compound & space group & case & theory & volume [Å3/atom] & lab value \\
\hline
Y3Ni2Ag3 & P-62m & - & r²SCAN & 20.3 & - \\
TeAsI & P2_1/m, #11 & -1.2% biaxial strain in the (100) plane & r2SCAN+D3(BJ) & 32.5 & - \\
Sc2ZrNiCu2Al3 & Amm2, #38 & - & PBEsol & 16.0 & - \\
Pd3Pt3Ge8 (palladium platinum germanide) & Pm, #6 & Pm order with 50% unlike pairs & PET-OMat-S (machine-learned potential) & 18.2 & - \\
LiCdI3 (lithium cadmium iodide) & C2/m, #12 & -0.8% uniaxial strain along [100] & r2SCAN+D3(BJ) & 36.6 & - \\
NbMoRuCo & F-43m & - & SevenNet-0 (machine-learned potential) & 14.7 & - \\
A15 Nb3Pt & Pm-3n, #223 & - & HSE06 & 17.1 & volume 17.16 Å³/atom (diffraction) \\
Ag2CdSiSe2Te2 & Pc, #7 & - & r²SCAN & 28.5 & - \\
Ti2Mo2Ru intermetallic & I4/mmm, #139 & +2.4% uniaxial strain along [100] & r²SCAN & 15.4 & - \\
Sr2PdLiAs2 & P-6m2 & -0.5% uniaxial strain along [010] & r²SCAN & 23.6 & - \\
Pb2ZnHgTe4 (lead zinc mercury telluride) & P2/m, #10 & at 1.5 GPa & PBEsol & 28.1 & - \\
C12H4Br4O2 & P2_1/c, #14 & at 2 GPa & HSE06+D3(BJ) & 13.0 & C12H4Br4O2 (P21/c) at ambient pressure: volume 14.55 Å³/atom (100 K, diffraction) \\
Li3MoO3F3 & R3 & - & HSE06 & 10.3 & - \\
W3MoO12 & I4mm & at 9 GPa & CHGNet 0.3.0 (machine-learned potential) & 13.8 & - \\
Hf4NbC4 (hafnium niobium carbide) & I4/m, #87 & - & PBEsol & 13.2 & - \\
CaCu4Sb2 (calcium copper antimonide) & P4_2/mnm, #136 & - & PET-MAD-S 1.6 (machine-learned potential) & 18.1 & - \\